Calculated properties

monoclinic WMoAs₂I₂ (#6), sheet, 2 ML | DFT-LDA (remark: doubtful) | electron work function 3.39 eV
orthorhombic tridymite (SiO2) (C2221), (110) surface, 13.2 Å film | GGA-PBE | E_vac − E_VBM 6.54 eV; vs experiment: SiO2 (amorphous): ionisation energy = 9.4 eV
trigonal Al₂GaP₂As(112̄0) slab (#156), 5.9 Å slab | SCAN | EA 5.11 eV
tetragonal Pt₅HgP (platinum mercury phosphide) (#123) | GGA-PBEsol | electronic density of states near the Fermi level (within about 0.4 eV) 0.477 states/eV per atom
SrSc2HfGe2 (I4mm) | SevenNet-l3i5 (machine-learned potential) | cell volume per atom 23.6 Å³/atom
Al, (311) film, ≈11 Å thick, Al → In substitution at the outermost Al sites | optB86b-vdW (remark: doubtful) | electronic density of states near the Fermi level (within about 0.2 eV) 0.342 states/eV per atom
trigonal Li₂ClBr(112̄0) slab (#156), 12.0 Å slab | GGA-PBEsol | E_vac − E_VBM 7.19 eV
Mn3Ga (P-6m2) | GGA-PBEsol | electronic density of states near the Fermi level (within about 0.4 eV) 1.041 states/eV per atom | spin polarization near the Fermi level -10.84 % | largest atomic spin magnetic moment 0.873 μB; vs experiment: Mn3Ga (I4/mmm): ordered moment = 2 μB (powder, for Mn, neutron diffraction)